Calculated properties

[r2SCAN] Ti4YN6 (Cmcm): cell volume per atom = 10.5 Å³ per atom
[r2SCAN+rVV10] YLiS2 (R-3m): cell volume per atom = 20.1 Å³ per atom
[r2SCAN] YCr(BO3)2 (R-3): cell volume per atom = 10.2 Å³ per atom
[r2SCAN+U] VIn3O6 (R-3): cell volume per atom = 12.4 Å³ per atom
[r2SCAN] Fe6LiGe5 (R-3m): cell volume per atom = 13.4 Å³ per atom [observed: volume 13.38 Å³/atom (diffraction)]
[r2SCAN] GaHoO3 (Pnma): cell volume per atom = 10.8 Å³ per atom
[r2SCAN+rVV10] TlNaS3 (Cm): cell volume per atom = 25.2 Å³ per atom
[r2SCAN] TaTiSi (Fddd): cell volume per atom = 15.8 Å³ per atom
[r2SCAN] ZnCu2Cl4 (I-42m): cell volume per atom = 21.6 Å³ per atom
[r2SCAN] NaSi (C2/c): cell volume per atom = 23.4 Å³ per atom [observed: volume 24.23 Å³/atom (293 K, diffraction)]
[r2SCAN] CoMn3B4 (Pm): cell volume per atom = 8.2 Å³ per atom
[HSE06] potassium chromate(V) (K3CrO4) (Fmm2): cell volume per atom = 17.8 Å³ per atom
[r2SCAN] CuAsTe (Pnma): cell volume per atom = 24.7 Å³ per atom
[HSE06] PtFeMg2O6 (R3): cell volume per atom = 10.3 Å³ per atom
[r2SCAN] BiNi2Sc5 (I4/mcm), without spin polarization: cell volume per atom = 20.4 Å³ per atom
[r2SCAN] Ga12PtHo4 (Im-3m): cell volume per atom = 18.2 Å³ per atom